Simulation summary

S3 Sn1 Zn1 (R-3) by PET-OMat-S+D3(BJ) (machine-learned potential) -> bulk modulus B_0 44 GPa
In1 O7 Sc1 Si2 (C2) by SevenNet-l3i5 (machine-learned potential) -> bulk modulus B_0 153 GPa
Te1 Zn1 by PBEsol -> bulk modulus B_0 51 GPa; vs experimental value: bulk modulus 50.9 GPa
As1 Cs2 P1 Ta1 (Immm) by SevenNet-l3i5 (machine-learned potential) (remark: doubtful: it relaxed to a cell whose proportions differ from the given one's by over 8%) -> bulk modulus B_0 15 GPa
Cd1 Mg6 S8 Zn1 (Cmmm) by MACE-MPA-0 (machine-learned potential) -> bulk modulus B_0 71 GPa
As2 Ga3 P1 (P3m1) by r²SCAN -> bulk modulus B_0 79 GPa
Ba1 O2 Sn1 (P4mm) by r2SCAN+rVV10 -> bulk modulus B_0 62 GPa
Cd4 S1 Se2 Te1 (Pm) by PET-MAD-S 1.6 (machine-learned potential) -> bulk modulus B_0 47 GPa
NbP (P-6m2) by PET-OMat-S (machine-learned potential) -> bulk modulus B_0 184 GPa; vs experimental value: NbP (I41md): bulk modulus 207 GPa (synchrotron XRD in a diamond anvil cell)
TiTaC (P3m1) by PET-OMat-S (machine-learned potential) -> bulk modulus B_0 182 GPa
GaP (P63/mmc) by r2SCAN+rVV10 -> bulk modulus B_0 43 GPa; vs experimental value: GaP (F-43m): bulk modulus 88 GPa (293 K)
CoSc2SnO6 (P-6m2) by MACE-MPA-0 (machine-learned potential) -> bulk modulus B_0 153 GPa